First-principles data

With MACE-MPA-0 (machine-learned potential), we obtain for Cu2InGaTe4 (I-4, No. 82) (+2.25% (110) biaxial strain) an average volume per atom of 30.7 Å^3/atom.

With r2SCAN, we obtain for TiVC (I-42d, No. 122) an average volume per atom of 12.0 Å^3/atom.

With r2SCAN+SOC, we obtain for LuTiN2 (R-3m, No. 166) an average volume per atom of 11.1 Å^3/atom.

With HSE06, we obtain for Ti3Ru (Immm, No. 71) (-1% (001) biaxial strain) an average volume per atom of 15.4 Å^3/atom.

With vdW-DF3-opt2, we obtain for Sn4S5 (I4/m, No. 87) an average volume per atom of 24.5 Å^3/atom.

As measured, AlAs (F-43m) has a volume of 22.67 Å³/atom (diffraction). Calculations on B8 aluminum arsenide with GFN1-xTB (tight binding) (remark: doubtful: it relaxed to a cell whose proportions differ from the given one's by over 8%) yield an average volume per atom of 16.7 Å^3/atom.

With r2SCAN+SOC, we obtain for Y6AlSnC2 (Fm-3m, No. 225) an average volume per atom of 23.3 Å^3/atom.

With HSE06, we obtain for In2Au3As5 (R3m, No. 160) an average volume per atom of 25.8 Å^3/atom.

With HISS, we obtain for Ta2PdSb3 (P-4m2, No. 115) an average volume per atom of 19.9 Å^3/atom.

With r2SCAN, we obtain for Au5AgSi (P4/mmm, No. 123) an average volume per atom of 17.6 Å^3/atom.

Calculations on Mg2SeTe (R-3m, No. 166) with PBEsol yield an average volume per atom of 22.9 Å^3/atom.

Calculations on InGaB2N4 (I-42m) (-0.8% biaxial strain in the (110) plane) with vdW-DF2 yield an average volume per atom of 9.7 Å^3/atom.

With PBEsol, we obtain for Sr4SbPBr2 (I-4m2, No. 119) (1 GPa) an average volume per atom of 31.7 Å^3/atom.

As measured, PdCu3 (Pm-3m) has a volume of 12.56 Å³/atom (diffraction). With r2SCAN-L, we obtain for L12 PdCu3 an average volume per atom of 12.7 Å^3/atom.

Experimentally, BaNb2O6 (P21/c) has a volume of 13.86 Å³/atom (diffraction). Calculations on BaNb2O6 (barium metaniobate) (Pbam, No. 55) with PET-OMat-S+D3(BJ) (machine-learned potential) yield an average volume per atom of 14.3 Å^3/atom.

Calculations on ZrTiTa4Mo6 (C2/m, No. 12) (7.5 GPa) with r2SCAN+SOC yield an average volume per atom of 16.2 Å^3/atom.

With PBEsol, we obtain for Ba2NiSeO6 (Fm-3m, No. 225) (remark: not the ground state) an average volume per atom of 12.3 Å^3/atom.

Experiment gives KScS2 (R-3m) a volume of 22.76 Å³/atom (292 K, diffraction). With PET-OMAD-S+D3(BJ) (machine-learned potential), we obtain for KScS2 (P-3m1, No. 164) an average volume per atom of 21.5 Å^3/atom.

Calculations on Cr3MnGa2 (P4mm, No. 99) with HSE03 yield an average volume per atom of 12.0 Å^3/atom.

Calculations on La2Rh3Pt (R-3m) with PBEsol yield an average volume per atom of 18.4 Å^3/atom.

Calculations on MgCd3S3Te (Pmn2_1, No. 31) with HSE06 (remark: doubtful: two programs disagree under PBEsol) yield an average volume per atom of 27.0 Å^3/atom.

With rVV10, we obtain for NbF4 (niobium tetrafluoride) (I4/mmm, No. 139) (+2% [100] uniaxial strain) an average volume per atom of 13.7 Å^3/atom.

With PBEsol, we obtain for BaY (P-3m1, No. 164) an average volume per atom of 40.0 Å^3/atom.

With r2SCAN, we obtain for CoNi2InSb (P3m1, No. 156) an average volume per atom of 15.3 Å^3/atom.